When a neutral vacancy on the arsenic sublattice in trigonal YbZn2As2 (space group No. 164) (30-atom supercell, referenced to the pure elements) is calculated with MS1 (remark: doubtful: it includes the strain energy of another functional's geometry), the formation energy is 3.3 eV. When a monoclinic Pd5Te(0 1 0) slab (space group No. 12) (7.9 Å slab) is calculated with vdW-DF-cx, the density of states within about 0.2 eV of the Fermi level is 0.707 states/eV per atom. When Hg substituting for In in rock-salt InAs (space group Fm-3m) (1 in 16) is calculated with SOGGA (remark: doubtful: it includes the strain energy of another functional's geometry), the substitution energy is 0.6 eV. We ran rVV10 on HgCN2 (space group P21/c) and found that its lattice constant a is 5.533 Å, its lattice constant b is 7.097 Å, its lattice constant c is 6.875 Å and its β of the conventional cell is 111.1 °. In the lab, it shows a = 5.552 Å (diffraction by Liu et al., on the paper's own axes).